{"compound": "monoclinic C12H20N2O", "space_group": "P2_1, no. 4", "method": "r²SCAN+rVV10", "enthalpy of formation [eV per atom]": -0.2}
{"compound": "LaIn4", "space_group": "Imma", "method": "r²SCAN", "electric field gradient Vzz at La [×10²¹ V/m²]": 1.37, "ηQ(La)": 0.99, "La quadrupolar coupling magnitude [MHz]": 6.84, "highest NQR transition frequency for La [MHz]": 1.31}
{"compound": "orthorhombic HoNiGa", "space_group": "Pnma, no. 62", "method": "r²SCAN", "mean atomic volume [Å³ per atom]": 17, "experiment": "volume 17.76 Å³/atom (diffraction)"}
{"compound": "orthorhombic LiSrBS3", "space_group": "Pnma, no. 62", "method": "r²SCAN", "r²SCAN bandgap excluding SOC [eV]": 2.76}
{"compound": "chantalite (CaAl2SiO4(OH)4)", "method": "r²SCAN", "density of states effective mass for electrons [m₀]": 0.49, "effective density of states at the conduction band edge at 300 K [cm^-3]": 8.6e+18, "gap to the next-higher conduction band [eV]": 0.94, "mh [m₀]": 8.0, "hole density-of-states effective mass [m₀]": 11, "valence band effective density of states Nv at 300 K [cm^-3]": 9.7e+20}
{"compound": "triclinic C16H15ClN2O", "space_group": "P-1, no. 2", "method": "r²SCAN+rVV10 shifted to the HSE06 gap", "n at 589 nm along the indicatrix axis 46° from the crystallographic c axis": 1.55, "refractive index for 589 nm light polarised at an angle of 31° to the a-axis": 1.96, "589 nm refractive index along an indicatrix axis inclined at 44° to b": 2.69}
{"compound": "orthorhombic Ca2Co3Rh2B4", "space_group": "Fmmm, no. 69", "method": "r²SCAN", "single-crystal elastic constant C44 [GPa]": 106, "single-crystal elastic constant C55 [GPa]": 102, "single-crystal elastic constant C66 [GPa]": 98.2}
{"compound": "orthorhombic SmCoGe2", "space_group": "Cmcm, no. 63", "method": "r²SCAN", "mean atomic volume [Å³ per atom]": 18}